Simulation summary

When a 2D sheet of ordered Sb2Se0.5S2.5 (space group Cm) (1L) is calculated with PBE+D3(BJ) (remark: doubtful), the E_vac − E_CBM is 4.9 eV.
When ZrO2 (100) (space group P42/nmc) (10.8 Å thick) is calculated with PW91, the valence band maximum below the vacuum level is 5.7 eV.
When MoSeTe (space group Cm) is calculated with rev-vdW-DF2, the atomic volume is 23 Å³ per atom.
When TiTaAl4 (space group Amm2) is calculated with DFT (PBEsol), the average DOS within approximately ±0.2 eV of the Fermi level is 0.427 states/eV per atom.
We ran DFT (PBE) on Cd3Zn3S5Te (space group P3m1) and found that its length of lattice vector a is 4.100 angstrom and its cell length c is 20.15 angstrom.
When rock-salt NbC (space group Fm-3m) is calculated with DFT (PBE), the length of lattice vector a is 4.483 angstrom. Experimentally, it has a = 4.469 Å.
We ran r2SCAN+rVV10 on matlockite-type PbFBr and found that its calculated smallest valence-to-conduction band gap at the same k-point is 2.959 eV.
We ran DFT (PBE) on the (10-10) surface of Zr3C2N (space group P-31m) (14.6 Å film) (remark: doubtful: it includes the strain energy of another functional's geometry) and found that its γ_surf is 2.8 J/m2.
We ran DFT-LDA on Ru2IrCo (100) (space group I4/mmm) (3.7 Å thick) (remark: doubtful: it includes the strain energy of another functional's geometry) and found that its γ_surf is 3.6 J/m2.
When zinc-blende CdSe is calculated with Stillinger-Weber (force field), the atomic volume is 28 Å³ per atom. When CdSe (P63mc) is measured, the volume is 28.05 Å³/atom (diffraction).
We ran PBEsol+D3(BJ) on ordered ZnS0.5Te0.5 (11-20) (space group P3m1) (8.1 Å thick) (remark: doubtful: it includes the strain energy of another functional's geometry) and found that its γ_surf is 0.5 J/m2.
We ran HSE06 hybrid DFT on a Cd-on-In substitution (Cd_In) (next to 1 Al and 3 Te) in InAlSeTe (space group P3m1) (sublattice concentration 1/8) (remark: doubtful) and found that its calculated largest spacing between adjacent energy levels near the Fermi level is 0.862 eV, its net μ_spin per cell is 0.000 μ_B and its highest spin magnetic moment among all atomic sites is 0.000 μ_B.
We ran r2SCAN+D3(BJ) on an I-on-Se substitution (I_Se) (site 4 of 6) in InGa2Se3 (space group P3m1) (sublattice concentration 1/18) and found that its calculated largest spacing between adjacent energy levels near the Fermi level is 0.933 eV and its calculated gap between the highest occupied and lowest unoccupied levels is 0.000 eV.
We ran r2SCAN+SOC on an As-on-Si substitution (As_Si) (next to 1 Si) in Ba5Si3 (space group P4/ncc) (sublattice concentration 1/12) and found that its average DOS within approximately ±0.4 eV of the Fermi level is 0.473 states/eV per atom.
We ran DFT-LDA on a neutral vacant Al site (Va_Al) in ordered Sc0.5Al0.5N (space group Cmmm) (biaxially strained by +1.6% in the (110) plane ({100} in cubic notation), cell of 32 atoms) (remark: doubtful) and found that its net μ_spin per cell is 0.914 μ_B.
When the (0001) surface of beta-Si3N4 (space group P63/m) (4.4 Å film) is calculated with WC (remark: doubtful: it includes the strain energy of another functional's geometry), the γ_surf is 3.0 J/m2. Experiment gives Si3N4 (phase not stated) a mean surface energy of 1.8 J/m² (powder, clean, not oxidised).
When anatase HfO2 (100) (4.0 Å thick) is calculated with DFT (PBEsol), the calculated smallest valence-to-conduction band gap at the same k-point is 4.571 eV. As measured, bulk HfO2 (monoclinic, P21/c) has a smallest direct gap of 5.61 eV (powder, 300 K, diffuse reflectance).
We ran r2SCAN meta-GGA on BiSeBr (space group Pnma) and found that its direction-averaged hole mass m_h (harmonic mean) is 1.408 m_e.
When a 2D sheet of BiTeCl (space group P63mc) (1L) is calculated with PBE+D3(BJ), the electron effective mass is 0.15 m_e.
We ran DFT (PBEsol) on B3 BeSe and found that its electron effective mass is 0.34 m_e.
When CrFeBr6 (space group R3) is calculated with DFT-LDA (remark: not the ground state), the highest spin magnetic moment among all atomic sites is 3.709 μ_B.
When the (010) surface of CdHg2Te3 (space group Imm2) (6.9 Å film) is calculated with DFT (PBEsol), the valence band maximum below the vacuum level is 5.1 eV.
When the neutral Se self-interstitial (Se_i) in antifluorite Li2Se (48 atoms per supercell) is calculated with DFT (PBE), the displacement d_max of the most displaced host atom is 1.148 angstrom.
When the (11-20) surface of Si2CGe (space group P3m1) (3.4 Å film) is calculated with WC, the workfunction is 4.5 eV.
We ran r2SCAN meta-GGA on chalcopyrite MgSiP2 (space group I-42d) and found that its single-crystal elastic constant C44 is 57.47 GPa, its Hill-averaged Poisson ratio is 0.293, its polycrystalline longitudinal elastic wave velocity v_l is 7.580 km s⁻¹, its isotropic aggregate V_S is 4.101 km s⁻¹ and its θ_D from the mean sound velocity is 495.7 K.
We ran HSE06@PBE on a 2D sheet of Zr4N4Cl3Br and found that its calculated band-gap energy is 3.1 eV.
When Hg3Zn2SeTe4 (010) (space group Cm) (9.0 Å thick) is calculated with DFT (PBE), the valence band maximum below the vacuum level is 5.1 eV.
We ran r2SCAN meta-GGA on a neutral vacant Zr site (Va_Zr) in AlB2-type ZrB2 (B-rich limit, 24-atom supercell) and found that its ΔE_f is 2.7 eV.
We ran DFT (PBE) on AuCd-type MoPt and found that its average DOS within approximately ±0.2 eV of the Fermi level is 0.743 states/eV per atom and its average Fermi velocity is 3.653 10⁵ m/s.
We ran r2SCAN+D3(BJ) on Ti substituting for Hf in HfTa4C5 (space group R-3m) (1 in 4) and found that its average DOS within approximately ±0.4 eV of the Fermi level is 0.278 states/eV per atom.
We ran DFT (PBE) on Cu2TlSe2 (space group I4/mmm) and found that its average DOS within approximately ±0.4 eV of the Fermi level is 0.489 states/eV per atom.
We ran SCAN on the (11-20) surface of Pb4CdSTe4 (space group R3m) (4.4 Å film) and found that its valence band maximum below the vacuum level is 5.0 eV.